Calculated properties

| compound | symmetry | observed | theory | V/N [Å3/atom] |
|---|---|---|---|---|
| monoclinic Fe1 Sb1 Se1 | No. 14 | - | r²SCAN+rVV10 | 17.8 |
| monoclinic F2 Mn1 Na2 O4 S1 | No. 15 | - | r2SCAN | 12.3 |
| hexagonal cesium manganese triiodide (CsMnI3) | No. 194 | volume 40.42 Å³/atom (diffraction) | r²SCAN+U | 41.7 |
| MnFeSbO6 | P312 | - | r²SCAN+U | 10.4 |
| Ti2CO2 MXene | - | - | r²SCAN+rVV10 | 10.8 |
| orthorhombic Ca1 H2 Hf1 O4 | No. 18 | - | r²SCAN+rVV10 | 10.6 |
| orthorhombic Ba1 Fe4 K1 P4 | No. 65 | - | r2SCAN | 19.2 |
| orthorhombic F4 Fe2 O1 | No. 38 | - | r²SCAN+U | 13.4 |